Simulation summary

compound	symmetry	case	functional	remark	result	measured
monoclinic In2Hf2O7	C2/m	-	PW91	doubtful: it includes the strain energy of another functional's geometry	formation energy from the elements -2.5 eV atom⁻¹	-
Na2AlBZrO6	R3m	-	PBE0@PBE	-	calculated Eg 5.4 eV	-
V3Al	Pm-3n	on the lattice of V3Ga	GGA-PBE	-	average distance from each atom to its closest neighbor 2.464 Å; ⟨d⟩ from the Al site to its 12 NNs 2.676 Å	-
Hg3S2Se	C2	-	PBE+D3(BJ)	-	average volume per atom 25 Å³ per atom	-
trigonal FeNiTe2	P-3m1	(10-10) plane strained biaxially by -4.5%	GGA-PBE	-	density of states within about 0.2 eV of the Fermi energy 0.876 states/eV per atom; avg. Fermi velocity vF 3.252 10⁵ m/s	-
orthorhombic TaNbCN	Pmm2	-	GGA-PBE	-	average volume per atom 11 Å³ per atom	-
trigonal W2SSe3	P3m1	-	PBE+D3(BJ)	-	electron band mass 0.47 mₑ	-
MnGeO4	Cmmm	-	GGA-PBE	-	hole effective mass (harmonic mean over directions) 1.623 mₑ; maximum site-projected spin moment 2.614 μ_B	-
cubic tungsten(VI) oxide	-	-1.5% axial strain in the [001] direction	GGA-PBE	-	calculated Eg 0.6 eV	unstrained WO3 (monoclinic, P21/c): band gap 2.79 eV (powder, sheet-like crystals with predominant {002} facets)
Ba2ZrTiO6	P4/mmm	-	GGA-PBEsol	-	calculated smallest direct gap 2.027 eV	-
Li5PS4Cl2	Amm2	+0.75% uniaxial strain along [010]	rev-vdW-DF2	-	hole effective mass (harmonic mean over directions) 1.467 mₑ; strain energy 0.131 meV/atom; uniaxial tensile stress (negative in compression) 0.320 GPa	-
tetragonal Ba2GaTaO6	P4/mmm	-	GGA-PBEsol	-	unit cell dimension a 4.008 Å; lattice parameter c 8.151 Å; density ρ 7.878 g/cc; average distance from each atom to its closest neighbor 2.134 Å; minimum first-shell distance around Ga 2.004 Å	-
rhombohedral ScIn3O6	R3	using the In3GaO6 cell parameters	DFT-LDA	-	electron band mass 0.28 mₑ	-
tetragonal MnFeNi6	P4/mmm	(001) plane strained biaxially by +0.8%	GGA-PBE	-	strain along the (001) plane normal -0.886 %	-
orthorhombic TiSi2O6	C222	(001) plane strained biaxially by -1%	PBE0	-	calculated smallest direct gap 6.684 eV	-
tetragonal KCuO	I4/mmm	-	PBE+D3(BJ)	-	calculated Eg 1.3 eV	-
MgCd2O3	P-3m1	+1% biaxial strain in the (0001) plane	GGA-PBE	without LO-TO splitting	highest Γ-point phonon frequency 471 cm-1	-
orthorhombic Zn3SSe2	Immm	-	DFT-LDA	doubtful: it includes the strain energy of another functional's geometry	formation energy from the elements -0.5 eV atom⁻¹	-
monoclinic SnSi3C2Ge2	Pm	at p = 5 GPa	GGA-PBEsol	-	average volume per atom 15 Å³ per atom	-
orthorhombic Hf3Zr	Pmm2	at p = 2 GPa	GGA-PBEsol	-	d_max from Hf to its first coordination shell 3.157 Å; volume change -1.740 %	-
tetragonal CeBa2NbO6	P4/mmm	-	GGA-PBE	-	average volume per atom 16 Å³ per atom	-
rutile-type beryllium fluoride	P42/mnm	-	GW (G₀W₀@PBE)	-	calculated Eg 12.8 eV	-
trigonal VSnS2Se2	P3m1	ε_biax = +1.6% in the (0001) plane, all other strains zero	r²SCAN+D3(BJ)	-	average distance from each atom to its closest neighbor 2.532 Å; minimum first-shell distance around V 2.404 Å; d_max from V to its first coordination shell 2.593 Å	-
tetragonal TmCu5Co4Sn4	I4/mcm	-	GGA-PBE	-	unit cell dimension a 8.413 Å; lattice parameter c 12.50 Å	-
monoclinic Sn2GeSiO8	P2/m	-	PET-MAD-S 1.6 (machine-learned potential)	-	average volume per atom 10 Å³ per atom	-
trigonal Cd2SeTe	P3m1	-	DFT-LDA	-	average volume per atom 30 Å³ per atom	-
wurtzite aluminum arsenide	P63mc	-	GGA-PBE	-	average volume per atom 24 Å³ per atom	AlAs (F-43m): volume 22.67 Å³/atom (diffraction)
rhombohedral AgCrSeTe	R3m	-	DFT-LDA	-	C33 161.6 GPa; C44 20.29 GPa	-
trigonal GaAlAs2	P3m1	-	GGA-PBE	-	density ρ 4.327 g/cc; average distance from each atom to its closest neighbor 2.483 Å; unit cell dimension a 4.049 Å; lattice parameter c 19.99 Å; ⟨d⟩ from the As site to its 4 NNs 2.486 Å	-
CdZnSSe	R3m	+1% biaxial strain in the (0001) plane, other dimensions held	Stillinger-Weber (force field)	-	strain energy 2.443 meV/atom; mean biaxial stress (tension positive) 1.631 GPa	-
orthorhombic GeSi2O6	C222	(001) plane strained biaxially by -1%	GGA-PBE	-	average volume per atom 15 Å³ per atom	-
monoclinic tricalcium tungstate (Ca3WO6)	P21/c	ε_biax = +1.6% in the (001) plane, all other strains zero	GGA-PBE	-	average distance from each atom to its closest neighbor 2.074 Å; minimum first-shell distance around O 1.945 Å; d_max from O to its first coordination shell 1.965 Å	-